Q: What does PBE0@PBE give for CdY2S4 thiospinel (at a pressure of 1.5 GPa)?
A: The theoretical minimum direct band gap is 2.817 eV.

Task: estimate the HSE06@PBE result for orthorhombic GeSe.
Answer: theoretical minimum direct band gap 1.453 eV
In experiments on GeSe (Pnma), the smallest direct gap is 1.15 eV (single crystal, room-temperature absorption).

Q: What does PBE give for HfSn2SiO8 [C2/m]?
A: The theoretical minimum direct band gap is 2.109 eV.

Q: What does HSE06@PBE give for Al4TeSe2S [P3]?
A: The theoretical minimum direct band gap is 1.845 eV.